compound  symmetry  system  theory  remark  calculated Eg [eV]  experiment
Pb₄SnTe₅  I4/mmm  (100)-oriented surface, 9.1 Å slab  HSEsol  -  1.1  Pb0.8Sn0.2Te (alloy, Fm-3m): band gap = 0.21 eV (300 K, p-type, electrolyte contact, near-surface region, capacitance-voltage extrapolation)
Ag₃Cu₂Al₃  P3m1  (112̄0)-oriented surface, 7.1 Å slab  DFT-r2SCAN  -  0.0  -
CuAl2-type AgIn₂  -  -  HSE03  -  0.0  band gap = 0 eV (C16, a metal, no gap)
PtCu₄  -  (001) slab, approx. thickness 7 Å, Ag instead of the outermost Cu  DFT-HSE06  -  0.0  -
Tl₂SeBr₆  I4/m  (101)-oriented surface, 17.7 Å slab  DFT-r2SCAN  -  2.0  -
In₃NP₂  Imm2  -  DFT-HSE06  -  0.2  -
Nb₂PdPtGe₂  Pmc2₁  -  HSEsol  -  0.0  -
AgAuB₂O₄  C2  -  rev-vdW-DF2  -  1.8  -
Mg₃Y₄Co₂  P2/m  -  DFT-PBEsol  -  0.0  -
Ti₃Ru₂Sn₃  P6̄2m  (101̄0)-oriented surface, 12.6 Å slab  DFT-HSE06  -  0.0  -
AgBi2S3F  P21/m  -  DFT-r2SCAN  -  1.0  -
AuGaSe₂  I4̄2m  -  r2SCAN+D3(BJ)-ATM+SOC  -  1.5  -
Ni₅Si  Pmmn  (001)-oriented surface, 9.8 Å slab  DFT-HSE06  -  0.0  -
CuInSTe  Cc  (010)-oriented surface, 12.4 Å slab  WC  -  0.8  -
HfNbIn  I4mm  -  DFT-PBEsol  -  0.0  -
Ag8Zn2Ga  C2/m  (110) surface, 7.8 Å film  DFT-r2SCAN  -  0.0  -
TaMoIr₄Co₂  Pm  -  r2SCAN+rVV10  -  0.0  -
PbGe₂Br₆  C2/m  -  HISS  -  3.3  -
In2CrO6  I-42m  -  LDA+U  -  1.5  -
AuRhO₂  P6₃/mmc  (101̄0)-oriented surface, 5.3 Å slab  DFT-HSE06  -  1.0  -
Sc₂Zn₂O₅  P3̄m1  (101̄0)-oriented surface, 11.0 Å slab  DFT-r2SCAN  -  2.5  -
Fe3Si  P63/mmc  (0001) surface, 6.1 Å film  HSEsol  -  0.0  bulk Fe3Si (Fm-3m): band gap = 0 eV (metallic, no gap)
FePt₃  P6₃/mmc  -  DFT-HSE06  -  0.0  -
Cu₂HfSe₃  C2/m  -  DFT-HSE06  -  1.4  -
GdMnSb2O8  P2  -  HISS  doubtful  3.0  -
CaZrP2  R3m  (11-20) surface, 9.4 Å film  DFT-HSE06  -  0.2  -
Au₂Ag  I4/mmm  (001)-oriented surface, 18.4 Å slab  DFT-r2SCAN  -  0.0  -
AgIn  -  (100) slab, thickness t ≈ 13 Å (ordered-cell indices), Bi substitution at the outermost In sites  DFT-HSE06  -  0.0  -
ReO₃  P6/mmm  (101̄0)-oriented surface, 6.2 Å slab  DFT-r2SCAN  -  0.0  bulk ReO3 (Pm-3m): band gap = 0 eV (a metal, no gap)
GeBiTe₃  P3̄1m  -  HSE06+D3(BJ)  -  0.4  -
Rb₂CaSn₂Se₄  C2/m  (010)-oriented surface, 8.3 Å slab  BLYP  -  1.2  -
MgCd₂ZnS₄  R3m  -  HISS  -  3.0  -